Simulation summary

As measured, Fe2BaSe3 (Pnma) has a volume of 25.21 Å³/atom (300 K, diffraction). revPBE+D3 predicts that Fe$_{2}$BaSe$_{3}$ (space group Pnma, no. 62) has a volume of 23.4 Å3/atom.

When InSe (R3m) is measured, a = 4.002, c = 24.961 Å (γ, single crystal). AM05 predicts that 3R-InSe (remark: it relaxed far from the starting structure) has an a-axis lattice constant of 4.021 Å and a c of 39.522 Å.